Simulation summary

| Compound | Symmetry | System | expt. | Method | Remark | Result |
|---|---|---|---|---|---|---|
| NbWAl2N4 | P3m1 | - | - | DFT (PBEsol) | - | density ρ 7.042 g/cc; average nearest-neighbor distance ⟨dNN⟩ 1.914 Å; unit cell dimension a 3.042 Å; unit cell dimension c 22.77 Å; avg. NN distance at the Nb site (4 neighbors) 2.061 Å |
| NaLiTa2O6 | R3, #146 | - | - | MACE-MPA-0 (machine-learned potential) | - | elastic stiffness c44 19.72 GPa; VRH Poisson's ratio 0.281; isotropic aggregate VP 4.298 km/s; shear sound speed (polycrystalline) 2.372 km/s; Debye temperature ΘD from the average sound velocity 338.8 K |
| rock-salt LaTe | Fm-3m | - | volume = 32.91 Å³/atom (diffraction) | SevenNet-l3i5 (machine-learned potential) | - | cell volume per atom 34.2 Å³/atom |
| BaNi2GeAs | C2/m, #12 | -1% uniaxial strain along [010] | - | SevenNet-0 (machine-learned potential) | - | cell volume per atom 20.3 Å³/atom |
| VMoCo2Si2 | Pmn21, #31 | -1.5% biaxial strain in the (001) plane | - | DFT (PBEsol) | - | longest V bond length in the first coordination shell 3.160 Å; strain perpendicular to the (001) plane 1.233 % |
| Ti2Si3C5 | R3m, #160 | on the lattice of Sn2Si3C5 | - | rev-vdW-DF2 | - | DOS near EF (about ±0.2 eV) 0.412 states/eV per atom |
| K2BiNbO6 | Pm, #6 | on the lattice of K2TaNbO6 | - | DFT (PBEsol) | - | average nearest-neighbor distance ⟨dNN⟩ 2.116 Å; avg. NN distance at the Bi site (6 neighbors) 2.020 Å |
| germanium diiodide | - | 2D sheet | - | DFT (PBE) | - | lowest optical-branch frequency at the BZ center (negative for an imaginary mode) 54.46 1/cm |
| Cu5Co4Ni | P4/mmm, #123 | - | - | DFT (PBEsol) | doubtful | magnetization M 0.61 Bohr magnetons per atom |
| tungsten phosphide | P63/mmc, #194 | at 2.5 GPa, started as NiAs type | WP (Pnma) at ambient pressure: volume = 14.39 Å³/atom (diffraction) | PET-OMat-S (machine-learned potential) | - | cell volume per atom 14.5 Å³/atom |
| LaTi2S4I | P4/mmm, #123 | on the lattice of YTi2S4I | - | DFT-LDA | - | calculated electronic band gap 0.00 eV |
| DyFeCo4 | P-6m2 | -1% biaxial strain in the (0001) plane | - | DFT (PBEsol) | - | unit cell dimension a 4.774 Å; unit cell dimension c 3.931 Å; density ρ 9.716 g/cc; average nearest-neighbor distance ⟨dNN⟩ 2.445 Å; min. Co–1NN distance 2.372 Å; longest Co bond length in the first coordination shell 2.406 Å |
| CaMgAsI | Pmm2, #25 | - | - | SevenNet-0 (machine-learned potential) | - | cell volume per atom 36.4 Å³/atom |
| C15 HfZn2 | Fd-3m, #227 | - | - | DFT (PBEsol) | - | lowest optical-branch frequency at the BZ center (negative for an imaginary mode) 91.86 1/cm |
| ZnCdSn2O4 | Amm2, #38 | - | - | MACE-MPA-0 (machine-learned potential) | - | formation enthalpy -1.20 eV atom⁻¹ |
| C15 ScAl2 | Fd-3m, #227 | +1.5% uniaxial strain along [111] | - | DFT (PBE) | - | DOS near EF (about ±0.2 eV) 0.611 states/eV per atom; E_strain 1.807 meV/atom; uniaxial stress (+ tensile, − compressive) 2.151 GPa |
| TaNbV2O10 | Pm | - | - | r2SCAN meta-GGA | - | static dielectric constant κ 40.8 |
| InN | F-43m | -3% biaxial strain in the (001) plane, other dimensions held | - | PBE+D3(BJ) | - | E_strain 26.03 meV/atom; average in-plane stress (σxx + σyy)/2 (tensile > 0) -9.361 GPa |
| Hf2Mo2N3 | R3m, #160 | - | - | r2SCAN meta-GGA | - | DOS near EF (about ±0.2 eV) 0.546 states/eV per atom |
| nickel monosilicide | Pmmn, #59 | - | a = 3.027 Å (powder XRD, on the paper's own axes); NiSi (B31 (MnP type), Pnma): density = 5.86 g/cm³ | DFT (PBEsol) | - | unit cell dimension a 2.964 Å; b-axis lattice constant 3.263 Å; unit cell dimension c 4.677 Å; density ρ 6.371 g/cc; average nearest-neighbor distance ⟨dNN⟩ 2.334 Å; min. Si–1NN distance 2.334 Å |
| La2Au4ZnGe | R-3m, #166 | - | - | DFT (PBEsol) | - | DOS near EF (about ±0.2 eV) 0.442 states/eV per atom |
| HfZr2N3 | Immm, #71 | - | - | DFT (PBEsol) | - | cell volume per atom 11.6 Å³/atom |
| CaSrZr2O6 | P4/mmm, #123 | - | - | AM05 | - | calculated minimum direct energy gap 3.571 eV |
| ordered Zr0.2Ti0.8N | R-3m, #166 | +0.8% biaxial strain in the (10-10) plane | - | LAK | - | cell volume per atom 10.4 Å³/atom |